First-principles data

formula & space group & case & functional & calculated energy band gap [eV] & experimental value \\
\hline
BaS & P63/mmc & started as NiAs type & PBEsol & 2.20 & BaS (Fm-3m): band gap 3.78 eV \\
ordered InTe$_{0.25}$Se$_{0.25}$S$_{0.5}$ & - & atomically thin sheet, -2% uniaxial strain in its plane, at right angles to a shortest lattice vector & GLLB-SC & 2.53 & - \\
rhombohedral InGaAl₂O₆ & R3 & under biaxial strain of -3.6% in the (0001) plane, other dimensions fixed & GW (G0W0 from PBE) & 5.62 & - \\
HfCo$_6$Ge$_4$Si$_2$ & P$\bar{6}$m2 & +2% equibiaxial strain in (11$\bar{2}$0), other strain components zero & r2SCAN & 0.00 & - \\
4H-SiC & P6$_3$mc & - & HSE06 & 3.19 & band gap 3.26 eV (4H, below 5 K) \\
Rb$_4$PtPd & R$\bar{3}$m & - & PBEsol0 & 1.77 & - \\
cubic CoSe$_2$ & Pa$\bar{3}$ & - & HSE03 & 0.00 & band gap 0 eV (a metal, no gap) \\
HfZrSe$_4$ & - & 2D sheet, uniaxial strain of +3% parallel to the shortest primitive vector, no Poisson relaxation & PBE & 0.51 & - \\
GeSiN2O & P21 & +2.4% biaxial strain in the (001) plane, other dimensions held & HSE06@PBE & 4.91 & - \\
GeSi$_3$O$_8$ & C2 & P = 16 GPa & r2SCAN & 5.68 & - \\
TaVS$_5$ & I4mm & P = 1 GPa & PBE & 0.00 & - \\
Mn$_3$Co$_3$S$_8$ & R$\bar{3}$m & +1.2% biaxial strain parallel to (0001) & PBE & 0.00 & - \\
CdZnS$_2$ & P$\bar{4}$m2 & -1% axial strain in the [110] direction & HSE06 & 2.34 & - \\
HgZnS2 & P3m1 & -0.8% uniaxial strain along [0001] & HSE06@PBE & 1.34 & - \\
SnGe$_{13}$ & Cm & -2% biaxial strain parallel to (010) & GFN1-xTB (tight binding) & 0.00 & - \\
HfTi$_2$NiSi$_4$ & Pm & -3% biaxial strain parallel to (010) & PBE & 0.00 & - \\